DFT results

* Ga4PAs2Sb (I-4): DFT-PBEsol lowest zone-center optical phonon frequency (negative if imaginary) 70.06 cm-1
* rock-salt InN (Fm-3m), +1% uniaxial strain along [111], other dimensions held: DFT (LDA) lowest zone-center optical phonon frequency (negative if imaginary) 278.0 cm-1
* FeAu (P4/nmm, #129): DFT-r2SCAN lowest zone-center optical phonon frequency (negative if imaginary) 37.70 cm-1
* MgHg3ZnTe5 (R3m), at 3 GPa: DFT-r2SCAN lowest zone-center optical phonon frequency (negative if imaginary) 12.00 cm-1
* WCuAl2 (P4/mmm, #123): EAM (force field) (remark: doubtful: it relaxed to a cell whose proportions differ from the given one's by over 8%) lowest zone-center optical phonon frequency (negative if imaginary) 110.1 cm-1
* Ni2AuGa (P4/mmm), +2.4% biaxial strain in the (001) plane, other dimensions held: DFT-r2SCAN lowest zone-center optical phonon frequency (negative if imaginary) 84.27 cm-1
* BaMg2Cu2 (I4/mmm, #139): DFT-r2SCAN lowest zone-center optical phonon frequency (negative if imaginary) 94.34 cm-1
* TiCuAl2 (Imm2), on the lattice of CoCuAl2: GAM (remark: doubtful: it relaxed to a cell whose proportions differ from the given one's by over 8%) lowest zone-center optical phonon frequency (negative if imaginary) 193.0 cm-1
* Ga4BAs5 (R3m), +0.5% uniaxial strain along [11-20]: MACE-MPA-0 (machine-learned potential) lowest zone-center optical phonon frequency (negative if imaginary) 43.91 cm-1
* niobium diphosphide (NbP2) (C2/m, #12): PET-OMat-S (machine-learned potential) lowest zone-center optical phonon frequency (negative if imaginary) 152.2 cm-1
* Sc6Bi2SbS3 (C2/m, #12), [010] axis strained uniaxially by +0.8%: DFT-r2SCAN lowest zone-center optical phonon frequency (negative if imaginary) 75.03 cm-1
* ordered Ti0.5Hf0.5S2 (P-6m2, #187): r2SCAN+D3(BJ) lowest zone-center optical phonon frequency (negative if imaginary) 24.90 cm-1
* rutile germanium dioxide, strained +4.5% in shear between [001] and [110]: SOGGA11 lowest zone-center optical phonon frequency (negative if imaginary) 160.4 cm-1, mean high-frequency relative permittivity 4.128, static refractive index n(0) averaged over directions 2.032 [measured: unstrained GeO2 (P42/mnm): electronic permittivity 4.1 (in the basal plane); unstrained GeO2 (tetragonal, rutile, P42/mnm): refractive index 2.05]
* Nb3CrC4 (Pm-3m, #221), biaxially strained by -1% in the (001) plane: DFT-PBEsol lowest zone-center optical phonon frequency (negative if imaginary) 171.5 cm-1
* SbAs3O4F4 (P1, #1): HSE06+D3(BJ) lowest zone-center optical phonon frequency (negative if imaginary) 48.12 cm-1
* Li2TiN2 (P-3m1, #164): LDA+U lowest zone-center optical phonon frequency (negative if imaginary) 217.3 cm-1, mean high-frequency relative permittivity 8.561, static refractive index n(0) averaged over directions 2.926
* AgCuGa2Se4 (I-42m): DFT-r2SCAN lowest zone-center optical phonon frequency (negative if imaginary) 46.66 cm-1
* Cs2SrCdCl6 (Fm-3m, #225), biaxially strained by -1.6% in the (110) plane: DFT-PBEsol lowest zone-center optical phonon frequency (negative if imaginary) -42.63 cm-1, mean high-frequency relative permittivity 3.000, static refractive index n(0) averaged over directions 1.732
* YAl3O6 (R3, #146), [0001] axis strained uniaxially by +1.5%: DFT-r2SCAN lowest zone-center optical phonon frequency (negative if imaginary) 167.4 cm-1, mean high-frequency relative permittivity 3.473, static refractive index n(0) averaged over directions 1.864, double refraction (ne − no) -0.032
* ordered Mg0.75Zn0.25O (Pm-3m, #221), under an applied pressure of 10 GPa: DFT-PBEsol lowest zone-center optical phonon frequency (negative if imaginary) 190.9 cm-1, direction-averaged lattice contribution to the thermal conductivity at 300 K 37.03 W/mK, directionally averaged lattice thermal conductivity at 300 K without isotope scattering 39.40 W/mK
* hexagonal close-packed iridium, biaxially strained by +1.2% in the (11-20) plane: DFT-PBEsol lowest zone-center optical phonon frequency (negative if imaginary) 119.9 cm-1
* ordered Sr0.5Ca1.5Zn (P4mm, #99): DFT-HSE06 lowest zone-center optical phonon frequency (negative if imaginary) 46.66 cm-1
* Ag2AlAsS4 (P1), +2.4% biaxial strain in the (001) plane, other dimensions held: PET-MAD-S 1.6 (machine-learned potential) lowest zone-center optical phonon frequency (negative if imaginary) 27.13 cm-1
* CaHfPt2Sn (I-4m2): HISS lowest zone-center optical phonon frequency (negative if imaginary) 82.43 cm-1